Computed values

Q: What does PET-MAD-S 1.6 (machine-learned potential) give for hexagonal SnCu3 in P63/mmc ((11-20) biaxial strain, ε = +1.5%)?
A: The ΔE vs. the undeformed cell is 2.934 meV/atom and the average in-plane normal stress (+ tensile, − compressive) is 2.186 GPa.

Task: estimate the LAK result for monoclinic Bi4SSeTe4 in Pm.
Answer: calculated min. direct gap 1.131 eV

Q: What does PET-MAD-S 1.6 (machine-learned potential) give for tetragonal ordered Sn0.25Ge0.75S2 in P-4 (remark: without LO-TO splitting)?
A: The ω_max(Γ) is 398 cm-1.

Task: estimate the PBEsol result for monoclinic Sn2PbMgTe4 in P2/m.
Answer: arithmetic mean of the Voigt and Reuss shear moduli 25.60 GPa, Hill Young's modulus E_H 64.96 GPa, Poisson's ratio ν_H in the Hill approximation 0.269, polycrystalline longitudinal sound velocity 3.487 km/s, v_t (polycrystal) 1.960 km/s and elastic-constant Debye temperature T_D 207.8 K

In the lab, unstrained InAgSe2 (chalcopyrite, I-42d) shows a band gap of 1.23 eV (100 K, optical absorption).
Q: What does HSE06 give for rhombohedral InAgSe2 in R-3m (+1.5% [1-100] uniaxial strain)?
A: The calculated energy band gap is 0.64 eV.

Q: What does PET-OMat-S (machine-learned potential) give for monoclinic Ga2AlInSb3As in Pm?
A: The elastic-constant Debye temperature T_D is 235.1 K.

Task: estimate the PBEsol result for Sc2SeP in R-3m.
Answer: elastic tensor component C13 62.90 GPa, elastic tensor component C33 158.8 GPa, elastic tensor component C44 79.26 GPa, intraband plasma frequency ω_p (isotropic average) 4.574 eV, ab-plane unscreened plasma frequency 4.964 eV and ħω_p,c 3.673 eV

Task: estimate the HSE06 result for orthorhombic PtNb in Pmma ([010]–[001] shear strain: +5.4%).
Answer: DOS near E_F (about ±0.2 eV) 0.620 states/eV per atom, avg. Fermi velocity v_F 5.044 10⁵ m/s, ΔE vs. the undeformed cell 8.841 meV/atom and stress in shear 3.020 GPa

Q: What does r2SCAN give for ScYS3 in R3c (remark: without LO-TO splitting)?
A: The ω_max(Γ) is 343 cm-1.

Q: What does r2SCAN give for InAsO3 in R3m?
A: The cell parameter a is 5.812 angstrom, the lattice parameter c is 7.987 angstrom, the density ρ is 5.069 g/cm3 and the average distance from each atom to its closest neighbor is 1.859 angstrom.

Task: estimate the HSE06 result for rhombohedral Cd3ZnRhSc in R3m (remark: doubtful: the gap is so narrow that the bands may be crossed or inverted).
Answer: calculated energy band gap 0.09 eV

Q: What does optB88-vdW give for monoclinic SnMgO3 in P21/m ((001) biaxial strain, ε = +1.5%)?
A: The volume is 14.2 Å³ per atom.

Task: estimate the PBEsol result for ZrZn2Ga in I4/mmm (remark: without LO-TO splitting).
Answer: ω_max(Γ) 228 cm-1

Task: estimate the LDA result for trigonal In3Zn2 in P-3m1.
Answer: volume 21.5 Å³ per atom

Q: What does r2SCAN give for Ba2LaTaO6 in R-3 (+2.4% uniaxial strain along [1-100]) (remark: doubtful: the cells may differ in a second way, such as a distortion that only some of them made, so their differences needn't come from the stated change)?
A: The σ_uniaxial (tensile > 0) is 2.942 GPa.

Q: What does r2SCAN give for ZnPb5Se6 in C2/m (remark: doubtful)?
A: The one-third of the trace of the high-frequency dielectric tensor is 15.20 and the mean long-wavelength refractive index is 3.899.

Q: What does PBEsol give for AlCo3Ge2 in P6/mmm?
A: The magnetic moment is 0.04 μ_B/atom.

Task: estimate the LDA result for ScTi in P-6m2 (1 + 1 superlattice).
Answer: DOS near E_F (about ±0.4 eV) 1.382 states/eV per atom

Task: estimate the N12 result for Ga2InAsSb2 in Imm2 (+3% uniaxial strain along [001]).
Answer: ΔE vs. the undeformed cell 4.425 meV/atom and σ_uniaxial (tensile > 0) 1.764 GPa

Task: estimate the HSE06 result for B19 PtMo (remark: doubtful: it includes the strain energy of another functional's geometry).
Answer: formation enthalpy -0.37 eV atom⁻¹

Task: estimate the PBEsol result for tetragonal RhV in P4/mmm.
Answer: formation enthalpy -0.38 eV atom⁻¹

Q: What does DD-PBE0 give for trigonal Zn5CdO6 in P3m1?
A: The calculated min. direct gap is 1.931 eV.

Q: What does PBEsol give for rhombohedral Au3La3SbP2H3 in R3?
A: The compression modulus is 89 GPa.

Q: What does SCAN+rVV10 give for monoclinic MoZrS4 in Pm?
A: The DOS near E_F (about ±0.2 eV) is 0.587 states/eV per atom.